Simulation summary

| formula | space group | case | functional | remark | result | observed |
|---|---|---|---|---|---|---|
| FeSi-type OsSi | No. 198 | - | r2SCANh | - | atomic volume 13.3 Å³ per atom | volume = 13.22 Å³/atom (diffraction) |
| orthorhombic MgB4 | No. 62 | - | r2SCAN | - | calculated band gap 0.45 eV | - |
| pyrite FeS2 | No. 205 | - | vdW-DF3-opt2 | - | bulk modulus B_0 166 GPa | bulk modulus = 140 GPa (pyrite, 298 K) |
| trigonal FeBr2 | No. 164 | at the r2SCAN+U+rVV10 geometry | r2SCAN+U+rVV10 with independent particles and HSE06's gap, at long wavelengths | - | index of refraction 2.03; refractive index anisotropy (Δn) 0.0942 | - |
| CsYHgSe3 | Cmcm | on the r2SCAN+rVV10 structure | LC-ωPBE | - | calculated direct band gap 6.89 eV | band gap = 2.54 eV (orthorhombic, single crystal, (001) face, measured on (001) crystal face) |
| rhombohedral NaLuS2 | No. 166 | - | r2SCAN+D3 | - | a-axis lattice constant 3.863 angstrom; lattice parameter c 19.610 angstrom | a = 3.891 Å (X-ray diffraction) |
| defect chalcopyrite HgIn2Te4 | No. 82 | - | r2SCAN | - | calculated direct band gap 0.94 eV | band gap = 0.86 eV (defect chalcopyrite (uncertain), 298 K) |
| LiFePO4 | Pnma | on the r2SCAN+rVV10 structure | HSE06 | on the structure from r²SCAN+rVV10 | electronic contribution to the dielectric constant 2.94 | - |
| rutile TiO2 | P42/mnm | on the r2SCAN structure | DD-RSH-CAM | - | calculated band gap 4.05 eV | band gap = 3.0 eV (rutile) |
| pyromorphite (Pb5(PO4)3Cl) | - | - | r2SCAN0 | - | calculated band gap 5.62 eV | - |
| olivine-type BeAl2O4 | - | - | HSE06+D3 | - | polycrystalline shear modulus G 171 GPa; E_iso 417 GPa; isotropic Poisson's ratio 0.219; elastic modulus C11 464 GPa; elastic modulus C12 132 GPa; elastic modulus C13 117 GPa | shear modulus = 160 GPa (chrysoberyl, single crystal, 298 K, isotropic average), Young's modulus = 446 GPa, Poisson's ratio = 0.3 |
| monoclinic KEuSiS4 | No. 4 | - | HSE06 | - | calculated direct band gap 1.13 eV | band gap = 1.72 eV |
| Cd12Ge17B8O58 | P-4 | on the r2SCAN structure | CAM-B3LYP | - | calculated band gap 6.92 eV | Cd12Ge17B8O58 (phase not stated): band gap = 4.27 eV (powder) |
| Ni3V2O8 | Cmce | - | PBE0 | - | elastic modulus C33 240 GPa; elastic modulus C44 66.3 GPa; elastic modulus C66 68.1 GPa | - |
| monazite-type SrCrO4 | - | - | PBE | - | a-axis lattice constant 6.819 angstrom; cell length b 7.492 angstrom; lattice parameter c 8.688 angstrom; angle β between lattice vectors a and c 126.14 degrees | a = 7.065, b = 7.376, c = 6.741 Å (monazite-type, P21/n setting, powder XRD, on the paper's own axes) |
| zircon-type ErVO4 | - | - | HSEsol | - | a-axis lattice constant 7.004 angstrom; lattice parameter c 6.169 angstrom | a = 7.1, c = 6.279 Å (zircon) |